formula  symmetry  system  method  result  experimental value
La5RuSn2 intermetallic  Pbam  (010) surface, 18.7 Å thick layer  HSE12s  work function φ 2.87 eV  -
GaS  R-3m  -  rVV10  a 3.661 angstrom; unit cell dimension c 23.22 angstrom  a = 3.605, c = 23.45 Å (3-layer polytype, powder X-ray diffraction)